Calculated properties

DFT (PBEsol) gives fct PtCo (remark: doubtful) a magnetocrystalline anisotropy energy (MAE, easy axis positive) of 0.673 meV per atom and a MCA energy density (+ easy axis, − easy plane) of 8.349 MJ/m³. As measured, it has a magnetic anisotropy constant of 4.9 MJ/m³.
r2SCAN meta-GGA gives tetragonal In2FeS4 (I-4, #82) (-0.5% (110) biaxial strain) a theoretical band-gap energy of 0.28 eV. Experimentally, unstrained In2FeS4 (alloy, Fd-3m) has a band gap of 1.45 eV (80 K, optical transmission).
vdW-DF-C09 gives trigonal MoSnPtSe6 (P3m1, #156) (remark: doubtful: it includes the strain energy of another functional's geometry) a formation energy per atom of -0.31 eV atom⁻¹.
MGGAC predicts that orthorhombic NiPdCo6 (Pmm2, #25) has a mean density of states in a window of roughly ±0.2 eV centred on EF of 0.724 states/eV per atom, a spin polarisation in the vicinity of the Fermi level of -63.80 % and a largest atomic spin magnetic moment of 1.959 Bohr magnetons.
r2SCAN meta-GGA predicts that trigonal Nb3TiB2Sn2 (P3m1, #156) has a mean density of states in a window of roughly ±0.2 eV centred on EF of 0.459 states/eV per atom, a Voigt–Reuss–Hill shear modulus of 86.37 GPa, an isotropic Young's modulus in the Voigt–Reuss–Hill (VRH) scheme of 217.4 GPa, a single-crystal elastic constant C11 of 238.5 GPa, a single-crystal elastic constant C12 of 100.2 GPa and a single-crystal elastic constant C13 of 102.9 GPa.
DFT (PBEsol) gives tetragonal Fr2AsOF5 (I4mm, #107) (under uniaxial strain of -2.4% in the [110] direction) an effective mass of electrons of 0.75 mₑ.
DFT (PBEsol) gives orthorhombic Na2TeO4 (Cmcm, #63) a V/N of 15.5 Å^3/atom. As measured, Na2TeO4 (Pbcn) has a volume of 13.22 Å³/atom (diffraction).
rSCAN gives BiNbO4 (Cmc21) an effective mass of electrons of 0.92 mₑ.
r2SCAN meta-GGA gives tetragonal CuBa2Si2O7 (P-421m, #113) (under 6 GPa) a largest atomic spin magnetic moment of 0.700 Bohr magnetons.
HSE06 hybrid DFT predicts that tetragonal HfCr3CN3 (P4/mmm, #123) has a min. optical phonon freq. at Γ (imag. as negative) of 152.1 cm^-1.
SCAN0 gives trigonal RaSb2O6 (P-31m, #162) (+3% (0001) biaxial strain) a theoretical minimum direct band gap of 4.977 eV.
HSE06 hybrid DFT gives orthorhombic Bi2FeCoO8 (Cmmm, #65) a magnetic moment per atom of 0.41 Bohr magnetons per atom.
r2SCAN meta-GGA predicts that B19 AuTi (under uniaxial strain of +1.5% in the [010] direction) has a distance from Au to its farthest first-shell neighbor of 3.028 angstrom and a mean transverse normal strain of -0.484 %.
rVV10 predicts that C12H10CuN12 (P-1) (-1.5% biaxial strain in the (001) plane) has a magnetic moment per atom of 0.03 Bohr magnetons per atom.
DFT (PBEsol) predicts that tetragonal GeSiO4 (I41md, #109) (-1.5% (001) biaxial strain) has an energy difference ΔE with respect to the unstrained lattice of 5.487 meV per atom and a mean in-plane stress (negative in compression) of -6.980 GPa.
DD-RSH-CAM gives trigonal Sb4TeSe3Cl4 (P3m1, #156) (-1.6% (0001) biaxial strain) a theoretical band-gap energy of 1.86 eV.
r2SCAN meta-GGA gives Ti3CoPt2Si3 (P3m1) a V/N of 16.3 Å^3/atom.
HSE06 hybrid DFT gives monoclinic Y6As2SbBi3 (C2/m, #12) a mean density of states in a window of roughly ±0.4 eV centred on EF of 0.102 states/eV per atom.
SevenNet-l3i5 (machine-learned potential) predicts that LuNiSi2 (Cmcm) (remark: doubtful: it relaxed to a cell whose proportions differ from the given one's by over 8%) has a formation energy per atom of -0.72 eV atom⁻¹.
r2SCAN meta-GGA gives Fe5Co2Ni (P42/mmc) a theoretical band-gap energy of 0.00 eV.
HSE06 hybrid DFT gives Ga3Sc2In2N7 (I4/mmm) a theoretical band-gap energy of 1.83 eV.
DFT (PBEsol) predicts that trigonal Hg2Cd2SeTe3 (P3m1, #156) has a unit-cell edge length a of 4.524 angstrom, a c-axis lattice parameter of 14.82 angstrom, a ρ of 6.878 g/cm^3 and a mean nearest-neighbour distance of 2.751 angstrom.
HSE06 hybrid DFT gives tetragonal HfAlAgSe4 (I-4, #82) a formation energy per atom of -0.94 eV atom⁻¹.
r²SCAN+rVV10 predicts that hexagonal Kr (P63/mmc, #194) (under 2 GPa) has a V/N of 34.8 Å^3/atom.